Calculated properties

Ag2HgI4 [No. 111] by r2SCAN+rVV10 -> volume 36.6 Å³ per atom [expt.: volume 36.41 Å³/atom (diffraction)]
ZrSn2O6 [No. 162] by DFT (r2SCAN) -> volume 12.2 Å³ per atom
SrNi2Ge2 [No. 139] by DFT (r2SCAN) -> volume 17.8 Å³ per atom
Nd2Ta2O7Cl2 [No. 12] by DFT (r2SCAN) -> volume 14.7 Å³ per atom
fluorite-type CoSi2 by DFT (r2SCAN) -> volume 12.5 Å³ per atom [expt.: volume 12.87 Å³/atom (diffraction)]
WRh5 [No. 63] by DFT (r2SCAN) -> volume 14.0 Å³ per atom
CrTiO4 [No. 141] by r2SCAN+U -> volume 8.9 Å³ per atom
AgCd2GaO4 [No. 121] by hybrid DFT (HSE06) -> volume 15.0 Å³ per atom